- Ag4As2Ca [R-3m]: GGA-PBEsol formation energy -0.30 eV/atom
- As2IrLa [R-3m]: PET-MAD-S 1.6 (machine-learned potential) formation energy -0.95 eV/atom
- PPt3Y [P4mm], -3% (001) biaxial strain, out-of-plane dimension fixed: MS-PBEl computed energy band gap 0.00 eV
- Ca3O4Zn [I4/mmm]: r2SCAN meta-GGA (remark: doubtful) directionally averaged hole effective mass (harmonic mean) 1.105 m₀
- ZrTiO4 [Pc]: r2SCAN meta-GGA (remark: without LO-TO splitting) top zone-centre optical mode 781 1/cm [observed: ZrTiO4 (alloy, Pbcn): highest zone-centre phonon = 799 cm⁻¹ (Raman spectroscopy)]
- AgZn2InSe4 [I-42m]: HISS computed energy band gap 1.96 eV
- Fe4Ir [I4/m], +2% uniaxial deformation along [110]: HSE06 hybrid DFT near-Fermi-level density of states (DOS, window half-width ≈ 0.2 eV) 0.350 states/eV per atom, spin polarisation in the vicinity of the Fermi level -35.51 %, maximum local spin moment 3.222 μB, strain energy 2.340 meV/atom, uniaxial stress σ (positive in tension) 2.980 GPa
- ordered YAgSe1.5S0.5 [Cm], at 8 GPa: optB88-vdW atomic volume 22.1 Å^3/atom
- NPdZn3 [Pm-3m]: DFT-LDA near-Fermi-level density of states (DOS, window half-width ≈ 0.2 eV) 0.363 states/eV per atom
- La3SbBiAs [C2/c], at 1.5 GPa: r2SCAN+SOC near-Fermi-level density of states (DOS, window half-width ≈ 0.4 eV) 0.167 states/eV per atom
- ordered SrSe0.5Te0.5 [R3m]: DFT-LDA relative energy vs. the P4/mmm polymorph 43.56 meV/atom
- CNNaO [R3m]: RPA@r2SCAN formation energy -1.03 eV/atom [observed: formation enthalpy = -405 kJ/mol (298.15 K, critically evaluated thermochemical data)]
- Al6Ti2Y [P6/mmm], in the YSc2Al6 lattice: HSE06 hybrid DFT computed energy band gap 0.00 eV
- AlMoNi [P-6m2]: EAM (force field) atomic volume 15.2 Å^3/atom
- CrPb2 [P6_222]: GGA-PBEsol (remark: not the ground state) atomic volume 24.6 Å^3/atom
- In7P5Sb2 [R3m]: PET-MAD-S 1.6 (machine-learned potential) bulk elastic modulus 57 GPa
- CsNbRb2Se3Te [Cm]: DFT-LDA formation energy -1.02 eV/atom
- BaCuIrZn [R3m]: HSE06 hybrid DFT near-Fermi-level density of states (DOS, window half-width ≈ 0.2 eV) 0.383 states/eV per atom, mean carrier speed at the Fermi energy 5.752 10⁵ m/s
- ferroelectric LiTaO3 [R3c], -1.6% biaxial strain in the (10-10) plane: PET-MAD-S 1.6 (machine-learned potential) atomic volume 10.2 Å^3/atom [observed: unstrained LiTaO3 (R3c): volume = 10.57 Å³/atom (293 K, diffraction)]
- CCaO3 [Imm2]: HSE06 hybrid DFT (remark: doubtful: two programs disagree under PBEsol) computed energy band gap 6.60 eV
- GaAsSiSe [P3m1]: DFT-LDA formation energy -0.27 eV/atom
- ordered ZrSiTe0.5Se0.5 [P4mm]: GGA-PBEsol (remark: doubtful) intrinsic resistivity at 300 K 28.9 μΩ cm
- ordered Ge0.625Si0.375 [P-4m2]: HISS computed energy band gap 1.22 eV
- NiSi4Ti [P4/mmm], +0.8% (100) biaxial strain: WC computed energy band gap 0.00 eV
- BaZnIn3 [I4mm]: HISS computed energy band gap 0.00 eV
- CaCu2Pb2Sc [P-3m1]: HSE06 hybrid DFT lowest ω_opt(Γ) (< 0 if imaginary) 58.01 1/cm
- OS2Sc2 [Cmc2_1]: HSE06+D3(BJ) lowest ω_opt(Γ) (< 0 if imaginary) 139.7 1/cm
- BrLaTe [P4/nmm]: PBEsol+D3(BJ) computed energy band gap 0.42 eV
- Ge2La2Se [R-3m], in the La2Ge2Te lattice: HSE06 hybrid DFT near-Fermi-level density of states (DOS, window half-width ≈ 0.2 eV) 0.287 states/eV per atom
- AuCl2Rb3 [I4/mmm]: PET-OMat-S (machine-learned potential) (remark: without LO-TO splitting) top zone-centre optical mode 118 1/cm
- ScGaN2 [R3m]: GGA-PBEsol atomic volume 12.8 Å^3/atom
- AlN6Sc2Y3 [Cmmm]: EV93 electron effective mass m* 0.24 m₀